At the HSE06 level, Zn$_3$BeSeTe$_2$S (space group No. 25) shows a longitudinal sound velocity v$_l$ (polycrystalline) of 4.489 km s⁻¹, a transverse wave speed c$_T$ in a polycrystalline solid of 2.501 km s⁻¹ and a Θ$_D$ (elastic) of 289.6 K.
According to PET-OMAD-S (machine-learned potential), AlN (space group Fm-3m) has a longitudinal sound velocity v$_l$ (polycrystalline) of 11.55 km s⁻¹, a transverse wave speed c$_T$ in a polycrystalline solid of 7.354 km s⁻¹ and a Θ$_D$ (elastic) of 1190 K. Measurements on AlN (P63mc) find a longitudinal speed of sound of 10400 m/s (single crystal, thickness extensional mode). Measurements on AlN (wurtzite, P63mc) find a transverse speed of sound of 6333 m/s and a Debye temperature of 1150 K.
According to PBEsol, Li4Hf2ZnIn5 (space group I4/mmm) has a longitudinal sound velocity v$_l$ (polycrystalline) of 3.629 km s⁻¹, a transverse wave speed c$_T$ in a polycrystalline solid of 2.102 km s⁻¹ and a Θ$_D$ (elastic) of 264.1 K.
At the LDA level, MoV (space group No. 221) (1/1 SL) shows a longitudinal sound velocity v$_l$ (polycrystalline) of 6.432 km s⁻¹, a transverse wave speed c$_T$ in a polycrystalline solid of 3.034 km s⁻¹ and a Θ$_D$ (elastic) of 424.7 K.
At the PET-OMat-S (machine-learned potential) level, Ni$_2$Mo (space group No. 227) shows a longitudinal sound velocity v$_l$ (polycrystalline) of 6.284 km s⁻¹, a transverse wave speed c$_T$ in a polycrystalline solid of 3.419 km s⁻¹ and a Θ$_D$ (elastic) of 493.7 K.
At the r2SCAN level, PbCa$_3$F$_8$ (space group No. 221) shows a longitudinal sound velocity v$_l$ (polycrystalline) of 5.457 km s⁻¹, a transverse wave speed c$_T$ in a polycrystalline solid of 2.857 km s⁻¹ and a Θ$_D$ (elastic) of 390.6 K.
At the PBEsol level, NiFe$_2$W (space group No. 123) shows a longitudinal sound velocity v$_l$ (polycrystalline) of 5.607 km s⁻¹, a transverse wave speed c$_T$ in a polycrystalline solid of 3.110 km s⁻¹ and a Θ$_D$ (elastic) of 457.8 K.
At the PBEsol level, Mn$_2$Fr$_2$BrCl$_5$ (space group No. 38) (remark: not the ground state) shows a longitudinal sound velocity v$_l$ (polycrystalline) of 2.303 km s⁻¹, a transverse wave speed c$_T$ in a polycrystalline solid of 1.200 km s⁻¹ and a Θ$_D$ (elastic) of 129.9 K.
According to PBEsol, TaNbNi6 (space group Cmmm) has a longitudinal sound velocity v$_l$ (polycrystalline) of 5.869 km s⁻¹, a transverse wave speed c$_T$ in a polycrystalline solid of 3.064 km s⁻¹ and a Θ$_D$ (elastic) of 447.1 K.
According to PBEsol, Sn$_8$AuCuNi$_2$ (space group No. 139) has a longitudinal sound velocity v$_l$ (polycrystalline) of 3.484 km s⁻¹, a transverse wave speed c$_T$ in a polycrystalline solid of 1.274 km s⁻¹ and a Θ$_D$ (elastic) of 154.8 K.
According to PBEsol, VNiSi (space group Imma) has a longitudinal sound velocity v$_l$ (polycrystalline) of 7.968 km s⁻¹, a transverse wave speed c$_T$ in a polycrystalline solid of 4.660 km s⁻¹ and a Θ$_D$ (elastic) of 680.9 K.
According to PBEsol, Al$_2$Co (space group No. 63) has a longitudinal sound velocity v$_l$ (polycrystalline) of 6.917 km s⁻¹, a transverse wave speed c$_T$ in a polycrystalline solid of 3.639 km s⁻¹ and a Θ$_D$ (elastic) of 520.1 K.
According to HSE06, La$_3$MgN (space group No. 221) has a longitudinal sound velocity v$_l$ (polycrystalline) of 4.424 km s⁻¹, a transverse wave speed c$_T$ in a polycrystalline solid of 2.585 km s⁻¹ and a Θ$_D$ (elastic) of 281.6 K.
According to PBEsol, Nb3VNi4 (space group I4mm) has a longitudinal sound velocity v$_l$ (polycrystalline) of 5.694 km s⁻¹, a transverse wave speed c$_T$ in a polycrystalline solid of 2.458 km s⁻¹ and a Θ$_D$ (elastic) of 347.0 K.
At the LDA level, InAgZr (space group No. 216) shows a longitudinal sound velocity v$_l$ (polycrystalline) of 4.645 km s⁻¹, a transverse wave speed c$_T$ in a polycrystalline solid of 2.404 km s⁻¹ and a Θ$_D$ (elastic) of 288.8 K.
According to HSE06, Ga$_2$AgLiSe$_4$ (space group No. 82) has a longitudinal sound velocity v$_l$ (polycrystalline) of 3.847 km s⁻¹, a transverse wave speed c$_T$ in a polycrystalline solid of 2.014 km s⁻¹ and a Θ$_D$ (elastic) of 231.7 K.
According to HSE06, Y4HfZrP6 (space group Cmmm) has a longitudinal sound velocity v$_l$ (polycrystalline) of 6.241 km s⁻¹, a transverse wave speed c$_T$ in a polycrystalline solid of 3.754 km s⁻¹ and a Θ$_D$ (elastic) of 449.2 K.
According to PBEsol, HgZnZr$_2$Sc$_8$ (space group No. 139) has a longitudinal sound velocity v$_l$ (polycrystalline) of 4.763 km s⁻¹, a transverse wave speed c$_T$ in a polycrystalline solid of 2.637 km s⁻¹ and a Θ$_D$ (elastic) of 312.2 K.
According to Stillinger-Weber (force field), zinc-blende ZnS (space group No. 216) has a longitudinal sound velocity v$_l$ (polycrystalline) of 5.136 km s⁻¹, a transverse wave speed c$_T$ in a polycrystalline solid of 2.309 km s⁻¹ and a Θ$_D$ (elastic) of 286.8 K. In the lab, ZnS (F-43m) shows a longitudinal speed of sound of 5.38 km/s (sphalerite), a transverse speed of sound of 2.78 km/s (from the shear modulus and density) and a Debye temperature of 315 K (cubic, 300 K).
According to PET-OMAD-S (machine-learned potential), Ga$_2$Al$_2$InPAs$_4$ (space group No. 8) has a longitudinal sound velocity v$_l$ (polycrystalline) of 4.939 km s⁻¹, a transverse wave speed c$_T$ in a polycrystalline solid of 2.745 km s⁻¹ and a Θ$_D$ (elastic) of 318.8 K.
According to PET-OMat-S (machine-learned potential), Ba2NiSeO6 (space group Fm-3m) (remark: not the ground state) has a longitudinal sound velocity v$_l$ (polycrystalline) of 5.773 km s⁻¹, a transverse wave speed c$_T$ in a polycrystalline solid of 3.242 km s⁻¹ and a Θ$_D$ (elastic) of 455.8 K.
According to PBEsol, Mo$_3$V$_2$Zr (space group No. 65) has a longitudinal sound velocity v$_l$ (polycrystalline) of 5.565 km s⁻¹, a transverse wave speed c$_T$ in a polycrystalline solid of 2.413 km s⁻¹ and a Θ$_D$ (elastic) of 326.8 K.
At the PBEsol level, Mo$_4$TaHf (space group No. 65) shows a longitudinal sound velocity v$_l$ (polycrystalline) of 5.448 km s⁻¹, a transverse wave speed c$_T$ in a polycrystalline solid of 2.921 km s⁻¹ and a Θ$_D$ (elastic) of 382.4 K.
At the PBEsol level, Ga$_5$P$_3$As$_2$ (space group No. 44) shows a longitudinal sound velocity v$_l$ (polycrystalline) of 5.553 km s⁻¹, a transverse wave speed c$_T$ in a polycrystalline solid of 3.243 km s⁻¹ and a Θ$_D$ (elastic) of 387.6 K.